Q: What does PBE+D3 give for Pb7O4(BO3)Br3 [C2/c, no. 15]?
A: The cell volume per atom is 22 Å3/atom.
Experiment gives it a volume of 21.17 Å³/atom (293 K, diffraction).

Task: estimate the SCAN result for Ti2InC [P63/mmc, no. 194] (remark: the same as without the splitting, since it is a metal in SCAN).
Answer: maximum Gamma-point phonon wavenumber with the LO-TO correction 642 cm^-1

Q: What does rVV10 give for MnP-type PdGe [Pnma]?
A: The lattice parameter a is 5.925 Å, the b lattice parameter is 3.612 Å and the cell length c is 6.415 Å.
Experiment gives it a = 5.782, b = 3.481, c = 6.259 Å (on the paper's own axes).

Task: estimate the r²SCAN0 result for chalcopyrite ZnSnAs2 [I-42d, no. 122].
Answer: cell volume per atom 25 Å3/atom
When ZnSnAs2 (I-42d) is measured, the volume is 25.04 Å³/atom (diffraction).

Q: What does revPBE give for PrPt2 [Fd-3m]?
A: The cell volume per atom is 20 Å3/atom.
In the lab, it shows a volume of 19.09 Å³/atom (diffraction).

Task: estimate the revPBE result for YbCl2 [Pbca, no. 61].
Answer: formation energy per atom -2.2 eV/atom
Experiment gives it a formation enthalpy of -800 kJ/mol (298 K).

Q: What does B3LYP give for InVO4 [Cmcm]?
A: The lattice parameter a is 5.759 Å, the b lattice parameter is 8.695 Å and the cell length c is 6.734 Å.
Experiment gives it a = 5.765, b = 8.542, c = 6.592 Å (on the paper's own axes).

Q: What does r²SCANh give for Ba2TiO4 [P21/c]?
A: The cell volume per atom is 18 Å3/atom.
When Ba2TiO4 (P21/c) is measured, the volume is 17.61 Å³/atom (diffraction).

Task: estimate the rev-vdW-DF2 result for α-Zr.
Answer: longitudinal sound velocity 4.62 km/s, transverse sound speed cT 2.22 km/s and Debye temp. 260 K
As measured, Zr (P63/mmc) has a longitudinal speed of sound of 4.698 km/s (polycrystal, ultrasonic interferometry), a transverse speed of sound of 2.25 km/s (hexagonal, 298 K) and a Debye temperature of 290 K (hexagonal).

Q: What does r²SCAN give for Th3N4 [R-3m, no. 166]?
A: The formation energy per atom is -1.8 eV/atom.
In experiments on it, the formation enthalpy is -309 kcal/mol (298 K).

Q: What does AM05 give for c-BAs?
A: The computed minimum direct band gap is 3.25 eV.
When it is measured, the smallest direct gap is 4.12 eV (298 K, ellipsometry).

Task: estimate the HSE06+D3 result for GdMnO3 [Pnma, no. 62].
Answer: Debye temp. 492 K
In the lab, it shows a Debye temperature of 474 K (orthorhombic, 300 K).